Calculated properties

Q: What does r2SCAN meta-GGA give for Pd2SnSe3 (P-3m1)?
A: The computed band gap is 0.0 eV.

Task: estimate the HSE06 hybrid DFT result for MgGeAs2 (I-42d).
Answer: computed band gap 1.6 eV

Q: What does HSE06 hybrid DFT give for ZnInGaTe4 (I-4)?
A: The computed band gap is 1.8 eV.

Task: estimate the HSE06 hybrid DFT result for the calcium hafnium oxide Ca4Hf4O11 (Pm).
Answer: computed band gap 1.5 eV

Q: What does HSE06 hybrid DFT give for the strontium calcium titanium oxide Sr3CaTi4O12 (C2)?
A: The computed band gap is 3.6 eV.

Q: What does r2SCANh give for SbAsSe3 (P21/c)?
A: The computed band gap is 2.2 eV.

Task: estimate the G0W0 with spin-orbit coupling result for PbSi3O8 (P3221).
Answer: computed band gap 5.0 eV

Task: estimate the r2SCAN meta-GGA result for the scandium tin sulfide Sc4SnS2 (Cmcm).
Answer: computed band gap 0.0 eV

Task: estimate the HSE06+D3 result for Cd(OH)Br (P63mc).
Answer: computed band gap 2.9 eV

Q: What does HSE06 hybrid DFT give for KZn4Sb3O12 (R3)?
A: The computed band gap is 3.7 eV.

Q: What does r2SCAN+rVV10 give for the cobalt titanium nitride CoTi6N4 (Cmcm)?
A: The computed band gap is 0.0 eV.

Q: What does r2SCANh give for the magnesium cadmium zinc sulfide MgCdZn2S4 (I-42m)?
A: The computed band gap is 3.2 eV.

Q: What does r2SCANh give for AgCu2SbS4 (I-42m)?
A: The computed band gap is 0.7 eV.

Task: estimate the r2SCANh result for ZnSn(BO3)2 (R-3).
Answer: computed band gap 5.0 eV

Task: estimate the r2SCANh result for InSbTe3 (R3m).
Answer: computed band gap 0.6 eV

Q: What does HSE06 hybrid DFT give for BaLaCuTe3 (Pnma)?
A: The computed band gap is 1.4 eV.

Task: estimate the HSE06 hybrid DFT result for the magnesium scandium telluride MgSc2Te4 (C2/m).
Answer: computed band gap 1.3 eV

Task: estimate the G0W0 with spin-orbit coupling result for the lutetium zirconium oxide Lu2ZrO5 (C2/c).
Answer: computed band gap 6.4 eV

Q: What does r2SCAN+rVV10 give for In2GeTe4 (I-4)?
A: The computed band gap is 0.8 eV.

Q: What does HSE06 hybrid DFT give for the bismuth selenide BiSe2 (C2/m)?
A: The computed band gap is 1.2 eV.

Task: estimate the r2SCAN+rVV10 result for BiInS4 (P2/m).
Answer: computed band gap 0.0 eV

Task: estimate the DD-r2SCANH with spin-orbit coupling result for CdAlAsSe (Pmm2).
Answer: computed band gap 1.4 eV

Q: What does HSE06 hybrid DFT give for RaAg2GeS4 (I-42m)?
A: The computed band gap is 1.7 eV.

Q: What does r2SCANh give for hexagonal Dy(OH)3 (remark: 4f levels left out)?
A: The computed band gap is 5.3 eV.

Q: What does r2SCAN meta-GGA give for intermetallic Zr4Co2In4Sn (P2/m)?
A: The computed band gap is 0.0 eV.

Task: estimate the r2SCAN meta-GGA result for the lanthanum gallium silicide La4GaSi3 (Pmm2).
Answer: computed band gap 0.0 eV

Q: What does HSE06 hybrid DFT give for the mercury zinc telluride Hg2ZnTe3 (Imm2)?
A: The computed band gap is 0.6 eV.

Task: estimate the r2SCAN meta-GGA result for the barium zinc oxide Ba3ZnO4 (Cmc21).
Answer: computed band gap 3.2 eV

Task: estimate the DD-RSH-CAM with spin-orbit coupling result for cubic BAs (F-43m).
Answer: computed band gap 1.7 eV
In the lab, BAs (F-43m) shows a band gap of 1.82 eV (cubic (zinc blende), single crystal, 300 K, UV-visible absorption).

Q: What does r2SCAN meta-GGA give for zincblende InSb (F-43m) (remark: without spin-orbit coupling)?
A: The computed band gap is 0.0 eV.
In the lab, it shows a band gap of 0.17 eV (sphalerite, 300 K, direct).

Task: estimate the HSE06 hybrid DFT result for Y2FeSbO7 (Imma).
Answer: computed band gap 3.4 eV

Q: What does GW (G₀W₀@r2SCAN) give for MgCN2 (R-3m)?
A: The computed band gap is 6.8 eV.